Q: What does r²SCAN give for HfZr₃V₄N₄ in I4mm?
A: The volume is 12.7 Å3/atom.

Task: estimate the GGA-PBEsol result for KLaO₂ in R3m.
Answer: volume 18.5 Å3/atom
Experimentally, KLaO2 (R-3m) has a volume of 18.49 Å³/atom (diffraction).

Q: What does r²SCAN give for Na2HOCl in P21/m?
A: The volume is 15.1 Å3/atom.

Task: estimate the DFT-LDA result for Cr₂Rh in Fd3̄m.
Answer: volume 11.7 Å3/atom

Q: What does GFN1-xTB (tight binding) give for Al₆PAs₄Sb in P3m1?
A: The volume is 22.1 Å3/atom.

Q: What does PBEsol+U give for CaZnSi in P6₃/mmc?
A: The volume is 20.4 Å3/atom.

Q: What does GGA-PBEsol give for InAuSb₂ in Cmmm?
A: The volume is 25.5 Å3/atom.

Q: What does r2SCAN+rVV10 give for PoSe₂ in C2/m?
A: The volume is 29.2 Å3/atom.

Q: What does r²SCAN give for Rb₂AuCuSe₂ in C2/m (uniaxial strain ∥ [001]: +2%)?
A: The volume is 34.7 Å3/atom.

Task: estimate the optB88-vdW result for AlAs (aluminum arsenide).
Answer: volume 23.4 Å3/atom
Experimentally, AlAs (F-43m) has a volume of 22.67 Å³/atom (diffraction).

Task: estimate the r²SCAN result for Ba₂LaRuO₆ in P1̄ (under an applied pressure of 4 GPa) (remark: not the ground state).
Answer: volume 15.2 Å3/atom
Experiment gives Ba2LaRuO6 (P-1) at ambient pressure a volume of 15.59 Å³/atom (diffraction).

Task: estimate the r²SCAN result for Sr₃LaFe₄C₄ in I4mm.
Answer: volume 17.9 Å3/atom

Q: What does r²SCAN give for orthorhombic barium disilicide in Pnma (uniaxial strain ∥ [001]: +0.5%)?
A: The volume is 29.6 Å3/atom.
When unstrained BaSi2 (Pnma) is measured, the volume is 29.03 Å³/atom (diffraction).

Q: What does HSE give for V₂MoCr in Cmmm?
A: The volume is 13.0 Å3/atom.

Task: estimate the EAM (force field) result for Mo₂CoPt₅ in Amm2.
Answer: volume 14.9 Å3/atom

Q: What does MACE-MPA-0 (machine-learned potential) give for perovskite potassium trifluorozincate in Pm3̄m (under an applied pressure of 20 GPa)?
A: The volume is 11.7 Å3/atom.
In the lab, KZnF3 (Pm-3m) at ambient pressure shows a volume of 13.29 Å³/atom (diffraction).